Computed values

## cubic Laves phase Al2Y
DFT-PBE results
formation enthalpy: -0.5 eV atom⁻¹
experiment: formation enthalpy -160 kJ/mol (give or take 0.026, at 298 K, by high-temperature Calvet calorimetry)

## Hf2O8TiZr in C222
LAK results
calculated Eg^dir: 3.575 eV

## alpha-GaN
PBEsol+D3(BJ) results
volume: 12 Å3/atom
experiment: volume 11.52 Å³/atom (diffraction)

## O7Ru2Sr3 in I4/mmm
DFT-PBEsol results
density of electronic states g(E) within roughly 0.4 eV on either side of the Fermi level: 0.473 states/eV per atom
spin polarisation in the vicinity of the Fermi level: -14.22 %

## As4Cu3Mg3 in P-43m
DFT-PBE results
lattice constant a: 5.892 angstrom
ρ: 4.573 g/cm³
mean distance to the closest neighbouring atom: 2.526 angstrom
min. Mg–1NN distance: 2.686 angstrom
distance from Mg to its farthest first-shell neighbor: 2.946 angstrom

## BN2Sc in P3m1
DFT-PBE results
volume: 10 Å3/atom

## AlO8VZn4 in P2/m, +2.4% uniaxial deformation along [001], cell otherwise fixed
DFT-PBE results
mean distance to the closest neighbouring atom: 1.917 angstrom
min. Al–1NN distance: 1.946 angstrom
distance from Al to its farthest first-shell neighbor: 1.966 angstrom

## Mo3ReS8 in P-6m2, (0001) biaxial strain, ε = -3.6%
PBE+D3(BJ) results
density of electronic states g(E) within roughly 0.4 eV on either side of the Fermi level: 0.196 states/eV per atom
strain energy: 33.57 meV/atom
⟨σ∥⟩ (tension positive): -9.497 GPa